Computed values

Task: estimate the r2SCAN+U result for HgNiMn2O6 (C2/m).
Answer: E_f -1.5 eV atom⁻¹

Q: What does r2SCAN meta-GGA give for Pr2MgNiO6 (P21/c)?
A: The E_f is -2.8 eV atom⁻¹.

Task: estimate the r2SCAN meta-GGA result for niobium digermanide (Fddd).
Answer: E_f -0.3 eV atom⁻¹
As measured, NbGe2 (P6222) has a formation enthalpy of -20.8 kcal/mol, or -0.301 eV/atom (298 K).

Q: What does r2SCAN meta-GGA give for MgAl2SiP4 (Pmc21)?
A: The E_f is -0.6 eV atom⁻¹.

Q: What does HSE06 hybrid DFT give for V3O7F (Pmmn)?
A: The E_f is -2.3 eV atom⁻¹.

Q: What does r2SCAN meta-GGA give for antifluorite dipotassium oxide?
A: The E_f is -1.2 eV atom⁻¹.
Measurements on it find a formation enthalpy of -363 kJ/mol, or -1.25 eV/atom (cubic).

Q: What does r2SCAN meta-GGA give for Ba3MoN3 (P63/m)?
A: The E_f is -0.9 eV atom⁻¹.

Task: estimate the r2SCAN meta-GGA result for ScVC2 (Pnma).
Answer: E_f -0.6 eV atom⁻¹

Task: estimate the r2SCAN+rVV10 result for RbTlIn2Se4 (I422).
Answer: E_f -0.9 eV atom⁻¹

Q: What does r2SCAN meta-GGA give for Fe4CoNi (P4/mmm)?
A: The E_f is -0.1 eV atom⁻¹.

Task: estimate the r2SCAN+rVV10 result for CuHgZn (Imma).
Answer: E_f 0.0 eV atom⁻¹

Task: estimate the r2SCAN+rVV10 result for Ge3P7Se3 (P21).
Answer: E_f -0.1 eV atom⁻¹

Task: estimate the r2SCAN+rVV10 result for MgZnGe3Te5 (R3m).
Answer: E_f -0.3 eV atom⁻¹

Q: What does r2SCAN meta-GGA give for RaThAuHgPb2 (P3m1)?
A: The E_f is -0.6 eV atom⁻¹.

Task: estimate the r2SCAN meta-GGA result for Mg3SiB4 (P-6m2).
Answer: E_f -0.1 eV atom⁻¹

Task: estimate the r2SCAN meta-GGA result for RuOs2GaAlSi3 (P-1).
Answer: E_f -0.5 eV atom⁻¹

Task: estimate the r2SCAN+rVV10 result for silicon phosphide (P63/mmc).
Answer: E_f -0.2 eV atom⁻¹
Experiment gives SiP (Cmc21) a formation enthalpy of -62 kJ/mol (298 K, relative to white phosphorus).

Task: estimate the r2SCAN+rVV10 result for V2WSe3S3 (P63cm).
Answer: E_f -0.8 eV atom⁻¹

Q: What does r2SCAN meta-GGA give for SrScGe (P4/nmm)?
A: The E_f is -0.7 eV atom⁻¹.

Q: What does r2SCAN meta-GGA give for InNbS2 (P-6m2)?
A: The E_f is -1.0 eV atom⁻¹.

Q: What does r2SCAN+rVV10 give for Cs4Te3S3 (P1)?
A: The E_f is -1.0 eV atom⁻¹.

Task: estimate the r2SCAN meta-GGA result for SmNiB3C (I-42m).
Answer: E_f -0.5 eV atom⁻¹

Q: What does r2SCAN meta-GGA give for bismuth pyrotitanate (P21)?
A: The E_f is -2.4 eV atom⁻¹.

Task: estimate the r2SCAN meta-GGA result for Al2Ti5N3 (R-3m).
Answer: E_f -1.4 eV atom⁻¹

Q: What does r2SCAN meta-GGA give for Ti2Be2C3 (R-3m)?
A: The E_f is -0.7 eV atom⁻¹.

Q: What does HSE06 hybrid DFT give for AgGaTe2 (Pna21)?
A: The E_f is -0.4 eV atom⁻¹.
In experiments on AgGaTe2 (I-42d), the formation enthalpy is -119.6 kJ/mol (298 K, EMF).

Task: estimate the r2SCAN meta-GGA result for Sc2CuN (R-3m).
Answer: E_f -1.0 eV atom⁻¹

Task: estimate the r2SCAN meta-GGA result for wolframite-type zinc tungstate.
Answer: E_f -2.1 eV atom⁻¹
When it is measured, the formation enthalpy is -1231 kJ/mol (298 K, Kubaschewski's thermochemical tables).

Q: What does r2SCAN meta-GGA give for Co3Sn2Ge (P6/mmm)?
A: The E_f is 0.1 eV atom⁻¹.

Q: What does r2SCAN meta-GGA give for HoMgRuH6 (F-43m)?
A: The E_f is -0.5 eV atom⁻¹.

Task: estimate the r2SCAN meta-GGA result for PtSnS (Pca21).
Answer: E_f -0.7 eV atom⁻¹

Task: estimate the r2SCAN meta-GGA result for Re5Al3 (P4/mmm).
Answer: E_f -0.2 eV atom⁻¹